Computed values

r2SCAN meta-GGA predicts that the He interstitial in Zr3Nb2Ge3 (space group No. 193) has a binding energy of a single interstitial He atom of -2.12 eV, a partial atomic volume of a single added He atom of 4.5 Å3 and a net spin moment change of the simulation cell after inserting one helium atom of 0.00 μ_B.

r2SCAN meta-GGA gives ScBeAlC2 (space group No. 11) a net magnetization of 0.00 μB per atom.

r²SCAN+rVV10 predicts that a half-Heusler HfNiPb(100) slab (spin polarisation off) (remark: may be polar) has a surface energy σ of 2.13 J m-2.

r²SCAN gives 4H-SiC, doped with 10^18.65 cm⁻³ Al, grown at 1600 °C with anion share 1 a log10 hole carrier concentration (cm-3) of 17.95, an acceptor level above the valence band maximum of 0.160 eV, a common logarithm of the solubility per cubic centimeter of 20.07 and a chemical potential excess over saturation of -1.00 eV.

r²SCAN+rVV10 gives NaN3 (space group C2/m) a theoretical direct gap Eg^dir of 4.95 eV.

r2SCAN meta-GGA gives Fe3ZnAlB3 (space group Cmcm) a cell volume per atom of 9.4 Å³ per atom.

RPBE gives the (10-10) surface of Pd2As (space group P-62m) an energy of hydrogen adsorption with the revised Perdew–Burke–Ernzerhof (RPBE) functional of -0.01 eV, an energy of sulfur adsorption with the revised Perdew–Burke–Ernzerhof (RPBE) functional of -0.59 eV and a RPBE adsorption energy difference E_ads(H) − E_ads(S) of 0.58 eV.

r²SCAN+rVV10 predicts that chalcopyrite CuAlS2 (space group I-42d) has a cell volume per atom of 18.2 Å³ per atom. Measurements on CuAlS2 (I-42d) find a volume of 18.57 Å³/atom (diffraction).

r2SCAN meta-GGA predicts that MnCuAs (space group No. 62) has a ΔEf of -0.25 eV/atom.

DD-RSH-CAM, with the vacuum from r²SCAN predicts that a Be7Te5Se2(30-1) slab (space group No. 5) has an electron affinity χ calculated with DD-RSH-CAM of 2.91 eV and a DD-RSH-CAM ionization potential of the most stable surface of 5.96 eV.

r2SCAN meta-GGA gives Ba2CuNiN2 (space group No. 11) (spin polarisation off) a cell volume per atom of 20.6 Å³ per atom.

r2SCAN meta-GGA predicts that Cs2MgF4 (space group I4/mmm) has a theoretical direct gap Eg^dir of 7.47 eV.